Calculated properties

* HgZn3SSe3 (P3m1, #156): PBEsol B_0 62 GPa
* KTlCu2Cl4 (I222, #23): HSE06 (remark: doubtful) B_0 13 GPa
* Ba2SrS3 (Immm, #71): PBEsol B_0 48 GPa
* Ag2CuPS4 (I-4, #82): PBEsol B_0 76 GPa
* VRh2Cu (Ama2, #40): PBEsol B_0 250 GPa
* SrCaPt3Zn (R3m, #160): MACE-MPA-0 (machine-learned potential) B_0 93 GPa
* Pd2P (Fm-3m): PET-OMAD-S (machine-learned potential) B_0 182 GPa
* RbMg3ZnPAs2 (Pmm2): PET-OMat-S+D3(BJ) (machine-learned potential) B_0 35 GPa
* LaPdSb (F-43m, #216): PBEsol B_0 88 GPa
* TiIr (Cmmm, #65): PBEsol B_0 246 GPa
* Rh3Pt6Zn2Cd (C2/m, #12): MACE-MPA-0 (machine-learned potential) B_0 216 GPa
* Zn2Cd4Te5Se (Cm, #8): Stillinger-Weber (force field) B_0 48 GPa
* Cd4BeSeTe4 (I-4m2, #119): PBEsol B_0 46 GPa
* LuTaN2O (Ima2, #46): PBEsol B_0 229 GPa
* TaW7 (P4/mmm): GFN1-xTB (tight binding) B_0 322 GPa
* Mn3AuN (P-4m2, #115): PBEsol B_0 141 GPa
* AgCu8 (I4/mmm, #139): GFN1-xTB (tight binding) B_0 80 GPa
* GaBAsSb (P3m1, #156): PBEsol B_0 75 GPa
* CsGeO6I (P312, #149): SevenNet-0 (machine-learned potential) B_0 41 GPa
* Mo4N3 (Cmmm, #65): PBEsol B_0 355 GPa
* CuPd (P-6m2, #187): PET-OMAD-S (machine-learned potential) B_0 174 GPa
* GaAl3N4 (I-42m): PET-OMAD-S (machine-learned potential) B_0 191 GPa
* Sc2GeTe (R-3m, #166): PET-OMat-S (machine-learned potential) B_0 63 GPa
* Ti4C2SbP (P-6m2, #187): PBEsol B_0 170 GPa
* Zn5S4Se (R3m, #160): SevenNet-l3i5 (machine-learned potential) B_0 68 GPa
* BiSb3P4Se4 (P1, #1): rVV10 B_0 21 GPa
* HfZr2S3Se3 (P3m1, #156): rVV10 B_0 37 GPa
* Hf4AuSiC2 (P-6m2, #187): PBEsol B_0 173 GPa
* Cs2SnCl5Br (I4mm, #107): PBEsol B_0 11 GPa
* Hf2W (C2/m, #12): r2SCAN B_0 140 GPa
* hexagonal MoP: PBEsol B_0 238 GPa; vs expt.: bulk modulus = 213 GPa (WC-type hexagonal, powder, 300 K, high-pressure synchrotron XRD)
* VPd5 (Cmmm): SevenNet-l3i5 (machine-learned potential) B_0 152 GPa